Calculated properties

When CuAg2AsSe4 (space group I-42m, #121) is calculated with r²SCAN+rVV10, the bulk modulus is 60 GPa.
We ran r2SCAN meta-GGA on WAg8Ge7Si8P24 (space group Cm) (remark: the magnetic order is undecided) and found that its net magnetic moment is 0.00 μB/atom.
When CrScO3 (space group R-3, #148) (ion: Cu, by: interstitial, directions: 1) is calculated with r²SCAN (on a learned potential's structures, which DFT didn't relax again where its forces were small, with any size correction from that potential's own relaxations), the migration barrier for interstitial Cu along the easiest path is 1.452 eV.
When Mg2SeS (space group P-4m2, #115) is calculated with QSGW, the least direct gap by QSGW is 5.59 eV.
We ran HSE06 hybrid DFT on Nb2BiCsO7 (space group Pmc2_1, #26) and found that its calculated band gap is 3.96 eV.
When TaAl16Bi7Se32 (space group I4, #79) is calculated with HSEsol, the volume is 27.2 Å³/atom.
Experiment gives Al2CaO4 (P21/c) a volume of 12.73 Å³/atom (diffraction). When dmitryivanovite (Al2CaO4) is calculated with r2SCAN meta-GGA, the volume is 12.5 Å³/atom.
When ZrNa2Ge2O7 (space group P-1, #2) is calculated with r2SCAN meta-GGA, the bulk modulus is 80 GPa.
When FeAsO4 (P21/c) is measured, the volume is 12.36 Å³/atom (diffraction). When monoclinic FeAsO4 is calculated with r²SCAN+U, the volume is 12.5 Å³/atom.
In experiments on CrSBr (Pmmn), the density is 4.099 g/cm³ (single crystal, 294 K, X-ray density, single-crystal X-ray diffraction). We ran r²SCAN+rVV10 on CrSBr (space group Pmmn, #59) and found that its density is 4.09 g/cm³, its energy above competing phases is -3 meV/atom and its cohesive energy is 3.84 eV/atom.
We ran r2SCAN meta-GGA on the (110) GaNiGe surface (space group F-43m, #216) (nonmagnetic calculation) and found that its work function is 4.75 eV.
When CoHo5Sb2 (space group Pnma, #62) is calculated with r²SCAN+rVV10 (remark: 4f moments left out; the magnetic order is undecided), the largest atomic moment is 0.56 μB, the magnetisation is 0.01 T, the size of the spin polarisation at Fermi level is 32 % and the lead of parallel spins over the best other order is 3 meV per magnetic atom.
When BiAgPd2 (space group Pmma, #51) is calculated with r²SCAN+rVV10 (remark: with spin-orbit coupling), the energy above competing phases is 83 meV/atom.
When Co2Fe (space group P4/mmm, #123) is calculated with OFR2, the largest atomic moment is 2.81 μB, the magnetisation is 2.22 T, the size of the spin polarisation at Fermi level is 65 % and the lead of parallel spins over the best other order is 163 meV per magnetic atom.
We ran r2SCAN meta-GGA on the (001) Al4CuCo3 surface (space group P4/mmm, #123) and found that its work function is 4.49 eV.
When Bi2O2(SO3) (space group Pc) is calculated with r²SCAN+rVV10, the volume is 15.4 Å³/atom.
We ran r2SCAN meta-GGA on Ta2TiC3 (space group Immm, #71) (remark: 100% if the elements aren't told apart) and found that its share of the equilibrium shape on its main form of face is 67 %.
When La3Cu4Si4 (space group Immm) is calculated with r2SCAN meta-GGA, the density is 6.18 g/cm³, the energy above competing phases is 93 meV/atom, the cohesive energy is 4.75 eV/atom and the states at Fermi level is 0.29 per eV per atom.
We ran r²SCAN+D4 on ThNI (space group P4/nmm, #129) and found that its bulk modulus is 35 GPa.
When the (110) NiFeSb4 surface (space group P2/m, #10) is calculated with r2SCAN meta-GGA, the work function is 4.74 eV.
When the (01-18) Sc3NaSe4 surface (space group R-3m, #166) is calculated with r²SCAN+rVV10, the surface energy is 0.57 J/m2.
As measured, SnPdHo (Pnma) has a volume of 21.37 Å³/atom (diffraction). When SnPdHo (space group P-62m, #189) is calculated with r2SCAN meta-GGA, the volume is 21.3 Å³/atom.
When FeZrGe2 (space group Pbam, #55) is calculated with r2SCAN meta-GGA, the formation energy is -0.48 eV/atom.
When Ga26WAs27 (space group F-43m, #216) is calculated with r2SCAN meta-GGA (remark: the magnetic order is undecided), the net magnetic moment is 0.02 μB/atom.
When the (02-3) IrCr7Nd8O24 surface (space group P-1, #2) is calculated with r²SCAN+U, the surface energy is 1.61 J/m2.
We ran the study of doping limits (r²SCAN+rVV10, against HSE06's band edges) on Zn2MgSe3 (space group Cc, #9) and found that its n-type doping limit below the conduction-band bottom is -0.001 eV and its p-type doping limit above the valence-band top is -0.18 eV.
We ran r²SCAN+rVV10 on Nb5Mo (space group C2/m) and found that its volume is 17.4 Å³/atom.
We ran r2SCAN meta-GGA on Cd2ZnSe3 (space group Cmc21) and found that its formation energy is -0.78 eV/atom.
When ZrTa3B4 (space group Pmm2) is calculated with r2SCAN meta-GGA, the formation energy is -0.84 eV/atom.
When the (001) surface of FeB-type HfB (space group Pnma) is calculated with r2SCAN meta-GGA, the surface energy is 2.60 J/m2.
We ran r²SCAN+rVV10 on MoCsO2F3 (space group Imma, #74) and found that its formation energy is -2.73 eV/atom.
When the (21-31) Ti3Se4 surface (space group P6_3/m, #176) is calculated with DFT (PBEsol), the surface energy is 0.82 J/m2.